Computed values

## mercury(II) chromate in Cmcm, orthorhombic
DFT (PBE) results
magnetic moment: 0.00 μB per atom

## K3NiO3 in C2/m, monoclinic
r²SCAN+rVV10 results
enthalpy of formation: -1.39 eV/atom

## PtBrCl in P-1, triclinic
r²SCAN, on the structure from r²SCAN+rVV10, of the electrons alone results
index of refraction computed with r²SCAN: 2.438
birefringence calculated with r²SCAN: 0.794

## calcite-type GaBO3 in R-3c
r²SCAN0 results
magnetic moment: 0.00 μB per atom

## chromium monoxide in P4_2/mmc, tetragonal
PBE+U results
magnetic moment: 0.00 μB per atom

## ZnFe3O6 in R-3
r²SCAN+U results
largest atom-resolved magnetic moment: 3.89 μ_B
spontaneous magnetization: 0.46 T
Fermi-level spin polarization magnitude: 100 %
energetic preference for ferromagnetism over the lowest-lying alternative ordering: -135 meV per magnetic atom

## SrRhZn2 in R-3m, rhombohedral
r2SCAN meta-GGA results
calculated Eg: 0.00 eV

## MgFeH4 in Cmcm, orthorhombic
r2SCAN meta-GGA results
enthalpy of formation: -0.10 eV/atom

## Li3AsSe3 in R3c, rhombohedral, ion: Li, by: vacancy, directions: 1
a learned potential (on structures that it relaxed and DFT didn't) results
vacancy-mediated Li migration barrier (MLIP): 0.08 eV

## KAgC2 in P4/mmm, tetragonal
r²SCAN+rVV10 results
crystallographic density Dx: 3.05 g/cm3
energy above the convex hull of competing phases: 386 meV/atom
energy of cohesion: 4.52 eV/atom

## Ti7Fe9Al2 in R-3m, rhombohedral
r2SCAN meta-GGA results
largest atom-resolved magnetic moment: 2.30 μ_B
spontaneous magnetization: 0.50 T
Fermi-level spin polarization magnitude: 20 %

## CaBi2I4 in P2_1/m, monoclinic
HSE06 hybrid DFT results
calculated minimum direct energy gap: 1.48 eV

## CdCr2O5 in P-1, triclinic
DFT (PBE) results
magnetic moment: 0.50 μB per atom

## Cs2NiPdCl6 in Fm-3m, cubic
r²SCAN+U results
enthalpy of formation: -1.41 eV/atom

## NbCoAs in Pnma, orthorhombic
DFT (PBE) results
crystallographic density Dx: 8.91 g/cm3
energy above the convex hull of competing phases: -63 meV/atom
energy of cohesion: 5.52 eV/atom
density of states at the Fermi energy: 0.82 per eV per atom

## CsNpO4 in Cmcm, no spin
DFT (PBE) results
V/N: 20.5 A^3/atom

## K2WS4 in Pnma
HSEsol results
calculated minimum direct energy gap: 2.57 eV
calculated fundamental gap including spin–orbit effects: 2.56 eV
crystallographic density Dx: 3.34 g/cm3
energy above the convex hull of competing phases: -12 meV/atom

## trilithium bismuthide in P3m1, trigonal
HSE06 hybrid DFT results
calculated Eg: 0.56 eV
experiment: Li3Bi (Fm-3m): band gap = 0.7 eV (thermal gap)

## NaPrTc2O6 in R32, rhombohedral
r2SCAN meta-GGA results
enthalpy of formation: -2.25 eV/atom

## zinc aluminum telluride in Pc, monoclinic
HSE06 hybrid DFT results
calculated minimum direct energy gap: 2.52 eV

## Ba2EuBiO6 in Fm-3m, cubic
r²SCAN+rVV10 results
crystallographic density Dx: 7.50 g/cm3
energy above the convex hull of competing phases: 15 meV/atom
energy of cohesion: 5.19 eV/atom

## Gd6FeTe2 in P-62m, hexagonal
r2SCAN meta-GGA results
rigidity modulus: 24 GPa
Young modulus: 63 GPa

## LaLuCo4B4 in P4/mmm, tetragonal
r2SCAN meta-GGA results
calculated Eg: 0.00 eV

## Ba2LuIrO6 in Fm-3m
r2SCAN meta-GGA results
O2 release energy: 4.41 eV per molecule
relative mass loss Δm/m0 for the first O2 release step: 5.4 %

## Ba(OH)F·H2O in Cm, monoclinic
r²SCAN+rVV10 results
V/N: 10.6 A^3/atom

## Ni6Be3Si2 in R-3m
r2SCAN meta-GGA results
V/N: 9.7 A^3/atom

## CsCu3Se2 in P-3m1, trigonal
r2SCAN meta-GGA results
crystallographic density Dx: 4.49 g/cm3
energy above the convex hull of competing phases: 28 meV/atom
energy of cohesion: 3.42 eV/atom

## Na3NiCoMnO6 in Cm, monoclinic
r²SCAN+U results
enthalpy of formation: -1.67 eV/atom

## LiZnVO4 in I-4
r2SCAN meta-GGA results
V/N: 12.8 A^3/atom

## PbOsF6 in P-1, triclinic
r2SCAN meta-GGA results
largest atom-resolved magnetic moment: 1.00 μ_B
spontaneous magnetization: 0.00 T

## KInGeTe4 in I-4, tetragonal
HSE06 hybrid DFT results
calculated minimum direct energy gap: 1.57 eV

## Na2S in Pmm2
r2SCAN meta-GGA results
enthalpy of formation: -1.18 eV/atom
experiment: Na2S (Fm-3m): formation enthalpy = -365 kJ/mol, or -1.26 eV/atom (298 K, thermochemical tables)